Calculated properties

Crystal & Symmetry & System & observed & Theory & Computed minimum vertical band gap [eV] \\
\hline
PbCdTe$_{2}$ & P$\bar{4}$m2, tetragonal & - & - & LDA (VWN) & 1.085 \\
ordered CdTe$_{0.25}$S$_{0.75}$ & P$\bar{4}$3m, cubic & - & - & hybrid DFT (HSE06) & 1.440 \\
K2Au4CdS4 & Ibam & - & - & mBJ & 2.976 \\
InGaAlN$_{3}$ & P3m1, trigonal & -0.75% biaxial strain in the (0001) plane & - & HSE06@PBE & 1.799 \\
delafossite CuInO$_{2}$ & R$\bar{3}$m, rhombohedral & +1.6% biaxial strain in the (10-10) plane & - & rSCAN & 0.838 \\
3R-GaSe & - & +2.4% biaxial strain in the (0001) plane, other dimensions held & unstrained GaSe (R3m): band gap = 2.0 eV & DFT (r2SCAN) & 0.972 \\
Cs$_{2}$Pt$_{3}$S$_{2}$Se$_{2}$ & Fmm2, orthorhombic & -3% uniaxial strain along [100] & - & HSE06@PBE & 2.517 \\
MgGeN$_{2}$ & R3m, rhombohedral & at 15 GPa & MgGeN2 (Pna21): band gap = 4.28 eV (film, optical transmittance) & GW (G₀W₀@PBE) & 1.948 \\